Calculated properties

When face-centered cubic cobalt is calculated with DFT (PBEsol), the elastic constant C12 is 184.1 GPa, the elastic constant C44 is 157.3 GPa, the largest spin moment on one atom is 1.632 μB, the Poisson's ratio (Hill average) is 0.290, the longitudinal speed of sound in a polycrystal is 6.332 km/s and the transverse speed of sound in a polycrystal is 3.442 km/s. When it is measured, the C12 is 160 GPa (298 K), the C44 is 92 GPa (298 K) and the Poisson's ratio is 0.337 (β (fcc), 298 K). When Co (P63/mmc) is measured, the longitudinal speed of sound is 5.73 km/s (298 K) and the transverse speed of sound is 3.1 km/s (293 K). When Co (cubic close-packed (fcc), nanocrystalline, Fm-3m) is measured, the ordered moment is 1.8 μB (film, 21.6 nm, for Co, 300 K, SQUID magnetometry). We ran DFT (PBEsol) on face-centered cubic nickel and found that its elastic constant C12 is 184.1 GPa, its elastic constant C44 is 147.6 GPa, its largest spin moment on one atom is 0.616 μB, its Poisson's ratio (Hill average) is 0.298, its longitudinal speed of sound in a polycrystal is 6.258 km/s and its transverse speed of sound in a polycrystal is 3.355 km/s. As measured, it has a C12 of 147 GPa (single crystal, bulk value, ultrasonic), a C44 of 124.7 GPa (cubic, single crystal, 298 K), an ordered moment of 0.6 μB (for Ni, reduced to saturation at 0 K), a Poisson's ratio of 0.31 (fcc), a longitudinal speed of sound of 5.81 km/s (298 K) and a transverse speed of sound of 3000 m/s (298 K).